{"formula": "orthorhombic CuPt2NiAl4", "sg": "Cmmm, No. 65", "xc": "PBEsol", "DOS within ~0.2 eV of EF [states/eV per atom]": 0.294}
{"formula": "WNi2", "sg": "Immm", "case": "+2% biaxial strain in the (001) plane", "xc": "SevenNet-0 (machine-learned potential)", "remark": "without LO-TO splitting", "ω_max(Γ) [cm⁻¹]": 230}
{"formula": "full-Heusler VRu2Si", "case": "at 7.5 GPa", "xc": "r²SCAN+rVV10", "remark": "not the ground state", "DOS within ~0.2 eV of EF [states/eV per atom]": 0.528, "average vF [10⁵ m/s]": 2.237, "near-EF spin polarization [%]": 98.50, "largest atomic spin magnetic moment [Bohr magnetons]": 1.021}
{"formula": "Cu2Sb-type MnAlGe", "sg": "P4/nmm", "case": "+2% biaxial strain in the (110) plane, other dimensions held", "xc": "LDA", "DOS within ~0.2 eV of EF [states/eV per atom]": 0.512, "near-EF spin polarization [%]": -3.76, "largest atomic spin magnetic moment [Bohr magnetons]": 2.243, "strain energy per atom [meV/atom]": 10.12, "average in-plane stress (tensile positive) [GPa]": 5.918, "measured": "unstrained MnAlGe (Cu2Sb type, P4/nmm): ordered moment = 1.7 μB (for Mn, M(I) site)"}
{"formula": "rhombohedral HGaO2", "sg": "R3m, No. 160", "xc": "HSE06", "calculated band-gap energy [eV]": 5.62, "measured": "HGaO2 (Pnma): band gap = 4.9 eV (nanostructure, UV-vis absorption)"}
{"formula": "tetragonal In2PtAg", "sg": "P4/mmm, No. 123", "xc": "HSE06", "formation energy from the elements [eV atom⁻¹]": -0.29}
{"formula": "monoclinic Sr2CdO2Br2", "sg": "C2/m, No. 12", "xc": "PBEsol", "formation energy from the elements [eV atom⁻¹]": -2.15}
{"formula": "monoclinic K2PbI4", "sg": "C2/m, No. 12", "xc": "r2SCAN", "effective mass of electrons [m₀]": 0.55}